First-principles data

Experiment gives TaAl3 (I4/mmm) a volume of 15.75 Å³/atom (293 K, diffraction). With DFT (PBE), we obtain for D022 TaAl3 (I4/mmm) a mean atomic volume of 15.9 Å³ per atom.
With r2SCAN meta-GGA, we obtain for monoclinic Be2MgNb2S6 (Pm, #6) an enthalpy of formation of -1.35 eV/atom.